Computed values

| Formula | Symmetry | Case | experiment | Functional | Remark | Result |
|---|---|---|---|---|---|---|
| MnClI | - | atomically thin sheet | - | HSE06 | not the ground state | largest single-site spin moment (m_max) 4.530 Bohr magnetons |
| Cr2F3Cl3 | - | sheet, +2.4% uniaxial strain in its plane, at right angles to a shortest lattice vector | - | HSE03 | - | largest single-site spin moment (m_max) 2.915 Bohr magnetons |
| manganese(II) chloride (MnCl2) | Fm-3m | - | - | LDA+U | not the ground state | largest single-site spin moment (m_max) 4.606 Bohr magnetons |
| CoMn2Li6O6 | C2/c | - | - | PBE+U | - | largest single-site spin moment (m_max) 4.480 Bohr magnetons |
| manganese phosphorus trisulfide (MnPS3) | C2/m | uniaxial strain ε = +0.75% along [010] | unstrained MnPS3 (C2/m): ordered moment = 4.43 μB (for Mn, by neutron diffraction) | rev-vdW-DF2 | - | largest single-site spin moment (m_max) 4.159 Bohr magnetons; strain energy 0.248 meV per atom; uniaxial stress (+ tensile, − compressive) 0.611 GPa |
| Ni4CrLi3O8 | C2/m | - | - | r2SCAN | - | largest single-site spin moment (m_max) 2.410 Bohr magnetons |
| ordered Cd0.5Zn0.5Mn2O4 | F222 | - | - | LDA+U | - | largest single-site spin moment (m_max) 3.793 Bohr magnetons |
| FeBiO2S | P4mm | uniaxial strain ε = +3% along [110] | - | PBE | - | largest single-site spin moment (m_max) 3.417 Bohr magnetons; strain energy 7.526 meV per atom; uniaxial stress (+ tensile, − compressive) 4.823 GPa |